Calculated properties

Pt3SiGe4 in R3m / r2SCAN meta-GGA (remark: without LO-TO splitting) / highest optical phonon frequency at Γ 346 cm^-1
WAl in I4_1/amd / optB88-vdW (remark: doubtful: it includes the strain energy of another functional's geometry) / formation energy 0.0 eV/atom
Sr2Ge in Fm-3m / HSE06 hybrid DFT / cell volume per atom 38 A^3/atom [observed: Sr2Ge (Pnma): volume 33.67 Å³/atom (diffraction)]
Ti5ZnAl4 in P4/mmm / rev-vdW-DF2 / density of electronic states g(E) within roughly 0.2 eV on either side of the Fermi level 0.951 states/eV per atom
ordered Mg0.5Zn0.5O in P-4m2, at 4.5 GPa / r2SCAN meta-GGA / cell volume per atom 11 A^3/atom
Zr4CN in Cmmm / OFR2 / calculated bandgap 0.0 eV
Ge2TiF8 in C2/m / r2SCAN+rVV10 (remark: doubtful) / cell length c 5.024 Å
Sc2SSe2 in R-3m / r2SCAN meta-GGA (remark: doubtful: it includes the strain energy of another functional's geometry) / formation energy -2.0 eV/atom
SnSeS4 in P2/m / r2SCAN+rVV10 / calculated minimum direct band gap 1.637 eV
3R-MoS2 in R3m, +1% uniaxial strain along [0001] / TASK / calculated bandgap 1.1 eV
tetragonal zircon BiVO4 in I4_1/amd, +1.5% biaxial strain in the (001) plane / HISS (remark: without LO-TO splitting) / highest optical phonon frequency at Γ 925 cm^-1 [observed: unstrained BiVO4 (I41/amd): highest zone-centre phonon 858 cm⁻¹ (Raman)]
ordered Ta0.5Nb0.5PtPd4 in C2/m / SG4 / cell volume per atom 15 A^3/atom